| Crystal | Space group | Case | experiment | Method | Remark | Result |
|---|---|---|---|---|---|---|
| Sb2Si2O7 | Fd-3m | - | - | PBEsol | - | Poisson's ratio (Hill average) 0.313; longitudinal speed of sound in a polycrystal 7.660 km/s; transverse speed of sound in a polycrystal 3.996 km/s; elastic Debye temperature 608.3 K |
| AlInB2Sb4 | P-4m2 | (110)-plane biaxial strain: -2% | - | r2SCAN | - | calculated band gap 0.00 eV |
| LaYNb2O8 | C2 | - | - | SevenNet-l3i5 (machine-learned potential) | - | formation energy -3.09 eV/atom |
| GeSi3O8 | P2/m | -3.6% uniaxial strain along [100] | - | PBE0 | - | calculated smallest direct gap 6.398 eV |
| Rb2Fe2Zn4O7 | P4_2/mnm | - | - | PBE+U | - | lattice constant a 11.08 Å; lattice constant c 3.462 Å |
| InGaAl3As5 | R3m | +1.5% biaxial strain in the (0001) plane, other dimensions held | - | PBE | doubtful: the gap is so narrow that the bands may be inverted | hole mass (harmonic mean over directions) 0.092 m_e |
| HfTiSi2O8 | I-4m2 | - | - | PBEsol | - | formation energy -3.10 eV/atom |
| SrHf7 | Pmm2 | +1.5% biaxial strain in the (001) plane | - | SevenNet-0 (machine-learned potential) | doubtful: it relaxed to a cell whose proportions differ from the given one's by over 8% | energy relative to the unstrained cell 2.534 meV/atom; mean in-plane stress, positive in tension 1.174 GPa |
| Cu7GeSi | P3m1 | fixed Co7GeSi cell | - | r2SCAN+rVV10 | - | density of states within about 0.2 eV of the Fermi level 0.220 states/eV per atom |
| Ca6GaN5 | P6_3/mcm | - | - | MACE-MPA-0 (machine-learned potential) | - | elastic constant C44 12.88 GPa; Poisson's ratio (Hill average) 0.329 |
| γ''-FeN | - | +1.5% biaxial (001) strain at constant perpendicular cell length | - | AM05 | - | calculated band gap 0.00 eV |
| FeCoMn2 | Fm-3m | - | - | PBEsol | - | elastic constant C12 197.8 GPa; elastic constant C44 159.5 GPa; largest spin moment on one atom 2.275 μB; Poisson's ratio (Hill average) 0.304; longitudinal speed of sound in a polycrystal 6.630 km/s; transverse speed of sound in a polycrystal 3.515 km/s |
| BaSi6N8 | Imm2 | applied [001]–[010] shear of +3.6% | - | r2SCAN | - | electron effective mass 1.10 m_e |
| Sr2HfTiO6 | C2/m | - | - | LDA | - | electron effective mass 0.67 m_e |
| TiSnS4 | I-4 | -3% [001] uniaxial strain | - | HSE03 | - | calculated band gap 1.67 eV |
| TaVCSi | R3m | - | - | PET-OMAD-S (machine-learned potential) | without LO-TO splitting | highest zone-center phonon 699 cm-1 |
| InTe | P6_3/mmc | - | InTe (Fm-3m): volume = 29.22 Å³/atom (diffraction) | CHGNet 0.3.0+D3(BJ) (machine-learned potential) | doubtful: it relaxed to a cell whose proportions differ from the given one's by over 8% | volume 35.0 Å³/atom |
| AuGaBr4 | C2/m | - | - | LDA (VWN) | - | calculated smallest direct gap 1.563 eV |
| InAlNSb | P3m1 | - | - | PET-MAD-S 1.6 (machine-learned potential) | - | bulk modulus 71 GPa |
| CuInO2 | R3m | - | - | revPBE+U | - | calculated band gap 0.00 eV |
| La2RuAlO6 | P4/mmm | at 16 GPa | - | SCAN | - | density of states within about 0.2 eV of the Fermi level 0.326 states/eV per atom |
| ordered Mg0.75Hg0.25O | P2/m | - | - | PBE | - | elastic Debye temperature 448.3 K |
| BN | Fmm2 | (010)-plane biaxial strain: +1.2% | unstrained BN (hexagonal layered (h-BN), P63/mmc): highest zone-centre phonon = 1365 cm⁻¹ (powder, Raman spectroscopy) | LDA | without LO-TO splitting | highest zone-center phonon 1351 cm-1 |
| GaAl2P2Sb | P3m1 | - | - | PBEsol | - | formation energy -0.28 eV/atom |
| Ni4N | Pm-3m | - | - | PBEsol | - | density of states within about 0.2 eV of the Fermi level 1.535 states/eV per atom; spin polarisation near the Fermi level -45.63 %; largest spin moment on one atom 0.664 μB; energy relative to the P-43m structure -119.9 meV/atom |
| YNbO4 | P-4m2 | - | YNbO4 (C2/c): volume = 12.36 Å³/atom (diffraction) | LDA | - | volume 11.1 Å³/atom |
| ordered Si1.5Ge0.5C | Pm | - | - | PET-OMat-S (machine-learned potential) | - | shear modulus (Hill average) 90.78 GPa; Young's modulus (Hill average) 223.2 GPa |
| MnCoNi2 | Pmmm | +0.5% [001] uniaxial strain | - | PBEsol | - | magnetic moment 0.00 μB/atom |
| Mn5FeSn2 | Amm2 | (010)-plane biaxial strain: -2.4% | - | rev-vdW-DF2 | - | magnetic moment 1.23 μB/atom |
| CoPtPdMn | Pmmm | -0.8% uniaxial strain along [010] | - | PBE | - | volume 13.9 Å³/atom |
| moissanite-6H (SiC) | - | (0001)-plane biaxial strain: -1% | unstrained SiC (6H, P63mc): a = 3.08, c = 15.1 Å (300 K); unstrained SiC (α (mainly 6H), P63mc): density = 3216 kg/m³, or 3.216 g/cm³ (ceramic, hot-pressed, Al-based sintering aid) | PBEsol | - | lattice constant a 3.050 Å; lattice constant c 15.15 Å; density 3.274 g/cm³; mean distance to the nearest neighbour 1.872 Å; shortest distance from C to its first shell of neighbours 1.871 Å; longest distance from C to its first shell of neighbours 1.892 Å |
| TiSiC2 | P6_3mc | (11-20)-plane biaxial strain: +1.6% | - | HSE06 | - | calculated band gap 1.87 eV |